How well do first-principles methods describe LiAg3O2 (Ibam)?

Density. Measurements give 7.04 g/cm³. Calculations give 7.361 g/cm³ with PBEsol, 7.32 g/cm³ with r2SCAN+rVV10, 7.18 g/cm³ with r²SCAN, 6.912 g/cm³ with PBE and 7.03 g/cm³ with HSE06.

Volume. Experiment gives 14.10 Å³/atom (diffraction). Calculations give 13.63 Å³/atom with PBEsol, 13.3 Å³/atom with PBEsol+D3, 13.98 Å³/atom with r²SCAN, 13.63 Å³/atom with PET-OMAD-S (machine-learned potential), 13.71 Å³/atom with r2SCAN+rVV10, 14.26 Å³/atom with HSE06, 14.17 Å³/atom with AFQMC on the volume (with the RPA's size correction), 14.5 Å³/atom with PBE, 14.05 Å³/atom with the RPA on the volume (on r2SCAN's orbitals), 14.61 Å³/atom with MACE-MPA-0 (machine-learned potential), 13.98 Å³/atom with SevenNet-l3i5+D3(BJ) (machine-learned potential) and 13.03 Å³/atom with PET-OMAD-S+D3(BJ) (machine-learned potential).